- ZrSi2O6 [C222], fixed GeSi2O6 cell: HSE06@PBE calculated band gap 6.23 eV
- ZrSSe [C2/m], +0.75% uniaxial strain parallel to [010]: GFN1-xTB (tight binding) (remark: doubtful: it relaxed to a cell whose proportions differ from the given one's by over 8%) volume 23.2 Å³/atom
- AlH3 [R-3c], -0.8% biaxial strain in the (0001) plane: DFT (r2SCAN) lowest optical phonon at the zone centre (negative if imaginary) 329.9 cm⁻¹
- Cd6ZnS7 [I-4m2], biaxially strained by -3% in the (110) plane: DFT-LDA lattice constant a 4.052 Å, lattice constant c 38.96 Å, density 5.019 g/cm³, mean distance to the nearest neighbour 2.448 Å, shortest distance from Cd to its first shell of neighbours 2.480 Å, longest distance from Cd to its first shell of neighbours 2.483 Å
- In4P3As [I-42m]: DFT-LDA elastic constant C13 53.78 GPa, elastic constant C33 96.23 GPa, elastic constant C44 43.23 GPa, Poisson's ratio (Hill average) 0.294, Vickers hardness (empirical estimate) 4.916 GPa, longitudinal speed of sound in a polycrystal 4.676 km/s
- Ga3NPAs [Imm2]: DFT (r2SCAN) (remark: without LO-TO splitting) highest zone-center phonon frequency 472 cm-1
- Ta2NbN3 [P-6]: LAK density of states within about 0.2 eV of the Fermi level 0.086 states/eV per atom
- rock-salt TiN [Fm-3m], +1.5% uniaxial strain parallel to [001]: GFN1-xTB (tight binding) energy relative to the unstrained cell 1.880 meV/atom, uniaxial stress, positive in tension 3.820 GPa
- ZnFeO2 [P4/mmm]: DFT (PBE) density of states at the Fermi level 0.607 states/eV per atom, mean Fermi velocity 2.118 10⁵ m/s, spin polarisation near the Fermi level -96.54 %, largest spin moment on one atom 3.570 μB
- Rb2AgInCl6 double perovskite [Fm-3m], biaxially strained by -1.5% in the (001) plane: mBJ calculated band gap 2.32 eV
- Pt4AgZnIn2 [P4/mmm]: DFT-LDA formation energy -0.42 eV/atom
- MoAu7 [Fm-3m]: PET-OMat-S (machine-learned potential) formation energy 0.22 eV/atom
- rutile SnO2, biaxially strained by +3.6% in the (001) plane: LAK volume 12.9 Å³/atom; vs observed: unstrained SnO2 (P42/mnm): volume = 11.97 Å³/atom (diffraction)
- alpha-Ti [P6_3/mmc]: DFT (PBE) lowest optical phonon at the zone centre (negative if imaginary) 132.2 cm⁻¹
- anatase TiO2, biaxially strained by +2% in the (001) plane: GFN1-xTB (tight binding) volume 10.3 Å³/atom; vs observed: unstrained TiO2 (I41/amd): volume = 11.36 Å³/atom (diffraction)
- 2H-AuAlO2 [P63/mmc], +1% biaxial strain in the (0001) plane: DFT (PBEsol) energy relative to the unstrained cell 2.249 meV/atom, mean in-plane stress, positive in tension 3.557 GPa